DFT-PBEsol run on In2AlPBi2 (I-4m2) finished: volume per atom = 31.4 Å3/atom
DFT-PBEsol run on RhGa3 (P42/mnm, tetragonal) finished: volume per atom = 17.1 Å3/atom [expt.: RhGa3 (Cmc21): volume 15.56 Å³/atom (diffraction)]
r²SCAN+SOC run on YHfIr2 (Immm, orthorhombic) finished: volume per atom = 18.5 Å3/atom
HISS run on Y4Sn3Si5 (C2, monoclinic) finished: volume per atom = 22.7 Å3/atom